formula, space group, case, functional, remark, result, expt.
ZrO2 (zirconium oxide), P4_2/nmc, -, HSE06+BSE, -, refractive index at λ = 589 nm from the Bethe–Salpeter equation 2.396, "ZrO2 (tetragonal, P42/nmc): refractive index = 2.05 (film, visible region, approximate)"
Ta-Co-Ni compound TaCo2Ni, P4/mmm, -, r2SCAN, -, mass density 12.54 g cm⁻³; average distance from each atom to its closest neighbor 2.545 Å; lattice parameter a 3.659 Å; length of lattice vector c 3.537 Å; mean bond length between the Co site and its 12 nearest neighbours 2.559 Å, -
LiBO2, C2/c, -, PBEsol0, -, theoretical smallest direct gap 8.447 eV, LiBO2 (P21/c): optical gap = 7.56 eV (vacuum-UV transmission cutoff)
Mg-Zr-Rh compound MgZr2Rh3, P4/mmm, -, rSCAN, doubtful: it includes the strain energy of another functional's geometry, formation energy per atom -0.82 eV/atom, -
Al2Li2SSe3, C2, -, HSE06, -, wavenumber of the lowest-lying optical phonon at the Brillouin zone centre (negative if imaginary) 87.33 cm-1, -
CsK4CuO2S, P4/mmm, -, MS-B86bl, doubtful, hole eff. mass (directional harmonic avg.) 3.969 m_e, -
Mg3Pd2Cu, P4/mmm, -, HSE06, -, formation energy per atom -0.61 eV/atom, -
Mg3CdS4 (magnesium cadmium sulfide), P-43m, -1.5% axial strain in the [001] direction, r2SCAN, -, E_strain 0.506 meV per atom; applied uniaxial stress (σ > 0 for tension) -0.434 GPa, -
Ba2ZnH6 (barium zinc hydride), P-3m1, +2.4% (0001) biaxial strain, PET-MAD-S 1.6+D3(BJ) (machine-learned potential), -, atomic volume 13.5 Å³/atom, -
CsRb3I8 (cesium rubidium iodide), Cm, -, r2SCAN, -, "wavenumber of the lowest-lying optical phonon at the Brillouin zone centre (negative if imaginary) 13.95 cm-1; orientationally averaged electronic relative permittivity ε_r,∞ 4.332; static refractive index n(0) averaged over directions 2.081", -
CsMgSbBr6, P312, -, LDA, -, formation energy per atom -1.46 eV/atom, -
Hf-Ru-Pt compound HfRu4Pt, F-43m, -, r2SCAN, -, atomic volume 15.4 Å³/atom, -
Pt5AgSi (platinum silver silicide), P4/mmm, -, optB88-vdW, -, theoretical band-gap energy 0.00 eV, -
Ga5PAs3Sb, Imm2, on the lattice of Al5PAs3Sb, r2SCAN0, -, theoretical smallest direct gap 1.913 eV, -
In2TeS, Pmn21, +1.2% uniaxial strain along [001], PET-OMAD-S (machine-learned potential), -, average lattice thermal conductivity at 300 K 1.649 W/(m·K); lattice thermal conductivity (κ_xx + κ_yy + κ_zz)/3 at 300 K with one isotope per element 1.655 W/(m·K), -
KMg2Cd2P3 (potassium magnesium cadmium phosphide), R-3m, -, r2SCAN, -, hole eff. mass (directional harmonic avg.) 0.196 m_e, -
Ca-Cd compound CaCd3, Pm-3m, constrained to the CaIn3 lattice, MS1, -, mean density of states in a window of roughly ±0.2 eV centred on E_F 0.552 states/eV per atom; average Fermi velocity 8.585 10⁵ m/s, -
YRu2Ga3, P6/mmm, -, PET-MAD-S 1.6 (machine-learned potential), -, C44 82.31 GPa; Poisson's ratio (Voigt–Reuss–Hill average) 0.302; longitudinal wave speed c_L in a polycrystal 5.229 km s⁻¹; shear sound speed (polycrystalline) 2.786 km s⁻¹; elastic-constant Debye temperature T_D 360.7 K, -
stannite HgCu2GeS4, -, -, r2SCAN, -, lattice parameter a 5.507 Å; length of lattice vector c 10.49 Å; mass density 5.515 g cm⁻³; average distance from each atom to its closest neighbor 2.304 Å; shortest S–neighbor distance in the first coordination shell 2.254 Å; distance from sulfur to the furthest atom in its first coordination sphere 2.567 Å, "a = 5.49 Å, density = 5.5339 g/cm³ (low-temperature tetragonal, calculated from X-ray cell)"
Pt5SnSb (platinum tin antimonide), P4/mmm, -, r2SCAN+SOC, -, mean density of states in a window of roughly ±0.2 eV centred on E_F 0.416 states/eV per atom, -
TaWMo2S8 (tantalum tungsten molybdenum sulfide), P3m1, -, r2SCAN+rVV10, -, mean density of states in a window of roughly ±0.4 eV centred on E_F 0.177 states/eV per atom, -
Co2WSi3 (cobalt tungsten silicide), P-4m2, -, PBEsol+DMFT, -, largest local d moment surviving at long times in the paramagnet 0.000 μ_B; largest instantaneous d-electron local moment 1.351 μ_B, -
MoTiCSi, Pmm2, -, HSE06, -, theoretical band-gap energy 0.00 eV, -
α-Li2O, -, +1.6% (110) biaxial strain, AM05, -, "wavenumber of the lowest-lying optical phonon at the Brillouin zone centre (negative if imaginary) 391.6 cm-1; orientationally averaged electronic relative permittivity ε_r,∞ 2.889; static refractive index n(0) averaged over directions 1.700", "unstrained Li2O (Fm-3m): electronic permittivity = 2.68 (infrared reflectivity); unstrained Li2O (cubic, Fm-3m): refractive index = 1.644 (at 589 nm, 298 K)"